{"formula": "MnRu3Ge8", "sg": "No. 123", "xc": "r2SCAN", "V/N [Å3/atom]": 16.2}
{"formula": "Na3InCl6", "sg": "No. 163", "xc": "HSE06", "computed E_gap [eV]": 5.38}
{"formula": "Sr2Zn3Si", "sg": "No. 8", "xc": "r2SCAN", "formation enthalpy [eV atom⁻¹]": -0.33}
{"formula": "SrLaZnRuO6", "sg": "No. 4", "xc": "r2SCAN", "maximum altermagnetic splitting ΔE_max [eV]": 0.09, "average AM spin splitting [eV]": 0.016, "E(lowest non-altermagnetic order) − E(lowest altermagnetic order) [meV per magnetic atom]": -0.1}
{"formula": "C40 tantalum disilicide", "xc": "r2SCAN", "energy liberated on incorporation of N2 [eV per molecule]": 4.16, "N2 uptake by weight in the first reaction step [%]": 11}
{"formula": "LaAuTe2", "sg": "P-421m", "case": "no spin", "xc": "r2SCAN", "volumetric mass density [g/cm^3]": 7.55, "E_coh per atom [eV atom⁻¹]": 4.07}
{"formula": "NaSrP", "sg": "No. 216", "xc": "r2SCAN", "net magnetization [Bohr magnetons per atom]": 0.00}
{"formula": "Zr2Ni12P7", "sg": "No. 174", "xc": "PBEsol+DMFT at 600 K with a fixed double counting", "magnetic-ion contribution to the states at the poorer edge of the DMFT gap (0 if there is no gap or a wide band sets it) [%]": 0.00}
{"formula": "HfTiRu2", "sg": "P4/mmm", "xc": "r2SCAN", "formation enthalpy [eV atom⁻¹]": -0.82}
{"formula": "Fe8Ge", "sg": "No. 139", "xc": "PBEsol+DMFT at 600 K with a fixed double counting", "magnetic-ion contribution to the states at the poorer edge of the DMFT gap (0 if there is no gap or a wide band sets it) [%]": 0.00, "mean long-time local moment on iron in dynamical mean-field theory [μB]": 1.69}
{"formula": "Sc2TeSe", "sg": "R3m", "xc": "r2SCAN", "net magnetization [Bohr magnetons per atom]": 0.00}
{"formula": "Zr4Zn2O", "sg": "No. 55", "case": "(111) face", "xc": "r2SCAN", "surface energy [J m⁻²]": 1.10}
{"formula": "monoammine lithium borohydride", "sg": "No. 19", "xc": "HSE06", "computed E_gap [eV]": 7.30}
{"formula": "Sc2CuSi2", "sg": "No. 12", "case": "(20-1) face", "xc": "r2SCAN", "work function Φ [eV]": 3.24}
{"formula": "chalcopyrite cadmium germanium diphosphide", "sg": "No. 122", "xc": "r²SCAN+rVV10", "V/N [Å3/atom]": 22.2, "observed": "volume = 22.15 Å³/atom (diffraction)"}
{"formula": "ordered Ba0.5Ca0.5Zr4P6O24", "sg": "No. 2", "xc": "r²SCAN+rVV10", "K_0 [GPa]": 53}